First-principles data

Compound & Symmetry & Case & experiment & Theory & Remark & Volume [Å³ per atom] \\
\hline
LiCoSnO$_{4}$ & Imma & - & - & PBE+U & - & 11 \\
15R-ZnS & - & - & volume 19.85 Å³/atom (15-layer polytype, diffraction) & r²SCAN & - & 20 \\
WOSe & P$\bar{6}$m2 & - & - & optB88-vdW & - & 16 \\
hexagonal WC & - & - & volume 10.32 Å³/atom (diffraction) & MACE-MPA-0 (machine-learned potential) & - & 10 \\
InGa$_{2}$As$_{2}$Sb & Imm2 & (001) in-plane biaxial strain of +1% & - & PET-OMat-S (machine-learned potential) & - & 28 \\
Fe2GeS4 & Fd-3m & +1.6% biaxial strain in the (001) plane & - & GGA-PBEsol & - & 16 \\
Mo$_{2}$SSe$_{3}$ & P$\bar{3}$m1 & - & - & r²SCAN+D3(BJ) & - & 20 \\
CuSiSb$_{2}$ & P4/mmm & - & - & PW91+SOC & - & 21 \\
GaAlSb$_{2}$ & P3m1 & - & - & RPBE & - & 31 \\
ScAlO3 & R3c & - & ScAlO3 (Pnma): volume 9.30 Å³/atom (293 K, diffraction) & GGA-PBEsol & - & 10 \\
Sr$_{2}$HfTiO$_{6}$ & Pmm2 & - & - & GGA-PBEsol & - & 13 \\
In$_{3}$Te$_{2}$S & P$\bar{3}$m1 & (0001) in-plane biaxial strain of +1.5% & - & GGA-PBE & - & 29 \\
HfMo2ReS8 & P3m1, No. 156 & under uniaxial strain of -3% in the [0001] direction & - & PBE+D3(BJ) & - & 18 \\
B2 NbRu & Pm$\bar{3}$m & - & volume 16.14 Å³/atom (diffraction) & optB86b-vdW & - & 16 \\
Mg$_{2}$InGa$_{3}$O$_{8}$ & R$\bar{3}$m & (0001) in-plane biaxial strain of +0.8% & - & MACE-MPA-0 (machine-learned potential) & - & 11 \\
YScInN3 & C2/m & at 16 GPa & - & r²SCAN & - & 12 \\
Ru$_{3}$Pt & Imm2 & (001) in-plane biaxial strain of +1.5% & - & r²SCAN & - & 14 \\
Ca$_{2}$TiVO$_{6}$ & P4/mmm & P = 6 GPa & - & GGA-PBEsol & - & 11 \\
LaLuO$_{3}$ & C2/m & - & - & r²SCAN & - & 15 \\
MnFe$_{4}$ & I4/mmm & (001) in-plane biaxial strain of -1% & - & GGA-PBE & doubtful & 11 \\
delafossite PdCoO$_{2}$ & R$\bar{3}$m & - & - & GGA-PBEsol & - & 10 \\
CuAu-ordered InGaP$_{2}$ & - & - & - & GGA-PBEsol & - & 23 \\
IrCuAl6 & P-6m2 & at 2.5 GPa & - & GGA-PBE & - & 15 \\
CoCuIn2 & P4/mmm & - & - & GGA-PBEsol & not the ground state & 15 \\
KLaSn$_{2}$S$_{6}$ & P4/mmm & - & - & GGA-PBEsol & - & 24 \\
β-LiAl & Fd-3m & - & - & GGA-PBE & - & 16 \\
RbKMnF4 & I4mm & - & - & GGA-PBEsol & - & 17 \\
NbWCN & Pmma & (001) in-plane biaxial strain of -1.5% & - & GGA-PBE & - & 10 \\
Sc$_{4}$CN$_{3}$ & Pm$\bar{3}$m & - & - & DFT-LDA & - & 11 \\
MgSnO$_{2}$ & P4mm & - & - & MACE-MPA-0+D3(BJ) (machine-learned potential) & - & 17 \\
Al$_{3}$Ga$_{3}$N$_{4}$As$_{2}$ & Amm2 & - & - & PBE+D3(BJ) & - & 15 \\
Ge$_{2}$Sb$_{2}$Se$_{2}$Te$_{3}$ & Cm & - & - & GGA-PBE & - & 31 \\